DFT results

formula, symmetry, case, functional, remark, result, experiment
rhombohedral BiNaO3, "R3c, rhombohedral", -, PBE, -, mean electron effective mass 0.66 electron masses, -
YGaS3, R3c, at 0.5 GPa, PBEsol, -, hole mass (harmonic mean over directions) 0.649 m_e; shear modulus (Hill average) 22.56 GPa; Young's modulus (Hill average) 60.62 GPa; elastic constant C11 114.6 GPa; elastic constant C12 65.46 GPa, -
NaCl-type SSn, -, -, SevenNet-l3i5 (machine-learned potential), -, bulk modulus 58 GPa, SSn (alpha): bulk modulus = 36.6 GPa
orthorhombic Mg6SeTe5, "Cmmm, orthorhombic", under biaxial strain of +2.4% in the (001) plane, r2SCAN, -, volume 26.2 Å³ per atom, -
rhombohedral Au5Sn, "R32, rhombohedral", -, LDA, -, density of states within about 0.2 eV of the Fermi level 0.266 states/eV per atom, -
MoNbS4, -, "atomically thin sheet, in-plane uniaxial ε = +2%, ⊥ shortest lattice translation", PBEsol, -, transverse strain in the plane -0.489 %, -
perovskite O3ScY, -, -, SevenNet-0 (machine-learned potential), -, volume 12.6 Å³ per atom, -
trigonal Al2As3Ga, "P3m1, trigonal", "ε_[1-100] = -0.8%, uniaxial", MS2, -, computed band gap 1.56 eV, -
Hf3S4Se2, -, atomically thin sheet, r2SCAN, doubtful, mean electron effective mass 0.43 electron masses, -
rhombohedral NaPSeTe, "R3m, rhombohedral", -, PBEsol, without LO-TO splitting, highest zone-center phonon frequency 302 cm⁻¹, -
B2 HfRu, "Pm-3m, cubic", -, AM05, -, volume 16.4 Å³ per atom, volume = 16.90 Å³/atom (diffraction)
cubic Cu3Pt, "Pm-3m, cubic", -, PBE, -, density of states within about 0.2 eV of the Fermi level 0.435 states/eV per atom, -
rhombohedral O6PtSr4, "R-3c, rhombohedral", "ε_[1-100] = -2%, uniaxial", PBEsol, -, lattice constant a 9.570 Å; lattice constant c 11.91 Å; density 6.675 g/cm³; mean distance to the nearest neighbour 2.234 Å; shortest distance from Sr to its first shell of neighbours 2.443 Å; longest distance from Sr to its first shell of neighbours 2.758 Å, "unstrained O6PtSr4 (R-3c): a = 9.74, c = 11.9 Å (diffraction)"
monoclinic Hf2S6Ti, "C2/m, monoclinic", under biaxial strain of -2% in the (001) plane, r²SCAN+D3(BJ), -, computed band gap 0.59 eV, -
AgCoAl, R3m, -, EAM (force field), doubtful: it relaxed to a cell whose proportions differ from the given one's by over 8%; without LO-TO splitting, highest zone-center phonon frequency 273 cm⁻¹, -
tetragonal BO4Sb, "I-4, tetragonal", -, LDA, -, elastic constant C33 53.40 GPa; elastic constant C44 25.84 GPa; Poisson's ratio (Hill average) 0.279; longitudinal speed of sound in a polycrystal 3.986 km/s; transverse speed of sound in a polycrystal 2.208 km/s; elastic Debye temperature 314.6 K, -
GeSb2SeTe3, -, sheet, LDA, -, computed smallest direct gap 0.745 eV, -
monoclinic CdMn5Se6, "C2/m, monoclinic", with the lattice vectors of CdMn5Te6, PBE, -, density of states within about 0.4 eV of the Fermi level 0.546 states/eV per atom; spin polarisation near the Fermi level 24.14 %; largest spin moment on one atom 4.056 μB, -
cubic FeO, "Fm-3m, cubic", initial symmetry R-3m, PBE, -, net magnetic moment 2.00 μB per atom, -
orthorhombic AlN4Sc3, "Pmmm, orthorhombic", -, r²SCAN+rVV10, -, volume 10.6 Å³ per atom, -
RhPtAl2, P4/mmm, -, PBE, -, volume 14.1 Å³ per atom, -
orthorhombic Co4NbTi, "Pmma, orthorhombic", -, PBEsol, -, longest distance from Nb to its first shell of neighbours 2.891 Å, -
SSeW, -, "atomically thin sheet, ε = +1.5% along the shortest lattice translation, zero transverse strain", HSE06, doubtful, electron affinity 3.24 eV, -
tetragonal NbO4Sc, "P-4m2, tetragonal", -, PBEsol, -, lowest optical phonon at the zone centre (negative if imaginary) -141.9 cm⁻¹, -
orthorhombic MoP3TaW, "Amm2, orthorhombic", -, revTPSS, -, density of states within about 0.2 eV of the Fermi level 0.432 states/eV per atom, -
oP10-B4Fe, -, -, r2SCAN, -, density of states within about 0.4 eV of the Fermi level 0.337 states/eV per atom, -
BiSbSe3, -, "atomically thin sheet, ε_biax = +1% in plane", PBE, -, electron affinity 5.19 eV, -
triclinic Al3AsIn3P3Sb2, "P1, triclinic", -, PBE, -, computed band gap 0.00 eV, -
rhombohedral CoFe8Mn3, "R32, rhombohedral", "ε_[1-100] = -2.25%, uniaxial", PBEsol, -, lattice constant c 23.25 Å; density 9.468 g/cm³; mean distance to the nearest neighbour 2.378 Å; shortest distance from Co to its first shell of neighbours 2.382 Å; longest distance from Co to its first shell of neighbours 2.435 Å; mean transverse strain 0.557 %, -
VFeP2S6, C2, +1% biaxial strain in the (001) plane, r²SCAN+rVV10, -, net magnetic moment 0.10 μB per atom, -
orthorhombic AgCo2Ir, "Pmm2, orthorhombic", -, LDA, -, net magnetic moment 0.94 μB per atom, -
InGaO3, R-3, +3.6% biaxial strain in the (0001) plane, PBE, doubtful, energy relative to the unstrained cell 30.39 meV/atom, -